Computed values

1. InAlPSb (Pmm2): PBEsol V/N 26.8 Å3/atom
2. Mg2NiSi (P63/mmc): WC theoretical energy band gap 0.00 eV
3. Br6 Pd1 Pt1 (R-3): PBEsol V/N 24.3 Å3/atom
4. Cu4 La1 Zn1 (F-43m), at the lattice parameters of LaAuCu4: r²SCAN theoretical energy band gap 0.00 eV
5. Cu1 Ti5 (Cmmm): PBEsol Debye temperature derived from elastic moduli 328.9 K
6. Sc2InYN4 (P2/m): PET-OMAD-S (machine-learned potential) bulk modulus B 182 GPa
7. Al1 Ga1 In2 P4 (Cm), biaxial ε_∥ = -3.6%, (100) plane: r²SCAN frequency of the lowest Γ-point optical mode (negative values denote imaginary frequencies) 58.68 1/cm, relative permittivity ε_r (electronic contribution, averaged over directions) 8.842, orientationally averaged refractive index in the long-wavelength limit 2.974
8. Ir1 Ru2 (Immm): r²SCAN V/N 13.7 Å3/atom
9. Al3 Ge4 La4 Pt1 (C2): HSE06 formation energy -0.93 eV per atom
10. ZrSi2-type HfGe2, under uniaxial strain of +2% in the [001] direction, other dimensions fixed: HSE06 DOS near E_F (about ±0.2 eV) 0.264 states/eV per atom, strain energy E_s 5.044 meV atom⁻¹, axial stress under uniaxial loading (tensile positive) 4.262 GPa
11. Ge2 La1 Ni2 Ta1 (P-3m1): LDA DOS near E_F (about ±0.2 eV) 0.729 states/eV per atom
12. Mo1 N2 Nb1 (Pnnm): PBEsol DOS near E_F (about ±0.2 eV) 0.441 states/eV per atom, Hill-averaged shear modulus G_H 198.6 GPa, VRH-averaged elastic modulus E 502.4 GPa, ν_H 0.265, speed of sound (longitudinal, polycrystalline) 8.381 km/s, polycrystalline transverse sound velocity 4.740 km/s
13. C1 Ge1 Si1 (P3m1), 6 GPa: GFN1-xTB (tight binding) (remark: without LO-TO splitting) highest phonon wavenumber at q = 0 (without LO–TO splitting) 694 1/cm
14. PbHg2MgTe4 (I-4): HSE06 V/N 37.9 Å3/atom
15. Ga1 In1 S3 (Cmc21), under uniaxial strain of -3% in the [100] direction, other dimensions fixed: LDA theoretical energy band gap 1.69 eV; vs experiment: unstrained Ga1 In1 S3 (P61): band gap = 2.73 eV (imaging spectroscopic ellipsometry)
16. C1 N1 S2 Y4 (P2/m): vdW-DF formation energy -1.90 eV per atom